In the lab, BN (P63mc) shows a bulk modulus of 375 GPa (synchrotron powder diffraction in a diamond anvil cell to 66 GPa). PET-MAD-S 1.6+D3(BJ) (machine-learned potential) gives w-BN (space group P63mc) a B0 of 369 GPa.

Experimentally, PbS (Fm-3m) has a bulk modulus of 52.8 GPa. PET-MAD-S 1.6 (machine-learned potential) predicts that rock-salt lead sulphide (geometry optimized from Pmmn) has a B0 of 56 GPa.

PBEsol gives CaPbHf2O6 (space group P4/mmm) a B0 of 179 GPa.

PET-OMat-S (machine-learned potential) predicts that Sc2GaN3 (space group P-3m1) has a B0 of 197 GPa.

PET-OMAD-S (machine-learned potential) gives AuCuSn2 (space group P-3m1) a B0 of 85 GPa.

LDA predicts that Au3TaS2Te2 (space group Cmm2) has a B0 of 42 GPa.

MACE-MPA-0 (machine-learned potential) gives Sn6S5Se (space group P-3m1) a B0 of 56 GPa.

Measurements on KTaO3 (Pm-3m) find a bulk modulus of 235 GPa (cubic perovskite, adiabatic). PBE gives cubic potassium tantalum oxide a B0 of 187 GPa.

PET-OMat-S (machine-learned potential) predicts that ordered AlP0.25As0.5Sb0.25 (space group Pmm2) has a B0 of 65 GPa.

MACE-MPA-0 (machine-learned potential) gives ordered Cd0.8Hg0.2S0.4Te0.6 (space group Cm) a B0 of 38 GPa.

SevenNet-l3i5 (machine-learned potential) predicts that Ga4AlSbAs4 (space group I-4m2) has a B0 of 58 GPa.

MACE-MPA-0 (machine-learned potential) gives CeRhHg2In3 (space group P-4m2) a B0 of 59 GPa.